Simulation summary

* ordered Zr0.75Ti0.25Se2 (Pmm2), 2D sheet, 2-layer slab: DFT-LDA (remark: doubtful) electron affinity 5.44 eV
* NbCd3, (111) surface slab, approximately 12 Å thick, with Pb on the outermost Cd sites: DFT (PBE) density of states within about 0.2 eV of the Fermi level 0.621 states/eV per atom
* Cd2HgSSe2 (Imm2), (100) surface, 8.5 Å slab: r2SCAN meta-GGA (remark: doubtful: it includes the strain energy of another functional's geometry) surface energy 0.31 J/m2
* MoAl12 (Im-3), neutral antisite Mo on the Al sublattice (MoAl), Mo-rich environment, 26 atoms per supercell: DFT (PBEsol) defect formation energy 0.52 eV
* W2MoSi6 (C222), (001) surface, 13.1 Å slab: DFT (PBE) work function 4.38 eV
* low cristobalite (silica), (001) surface, 6.9 Å slab: DFT-LDA calculated smallest direct gap 3.668 eV; vs observed: bulk SiO2 (P42/mnm): optical gap 8.75 eV (single crystal, 290 K, optical absorption threshold)
* B2 PdAl (Pm-3m), (110) surface, 8.7 Å slab: DFT (PBE) density of states within about 0.2 eV of the Fermi level 0.405 states/eV per atom
* BaAu2PbO4 (C2/m): PW91 (remark: doubtful: it includes the strain energy of another functional's geometry) energy of formation -1.07 eV/atom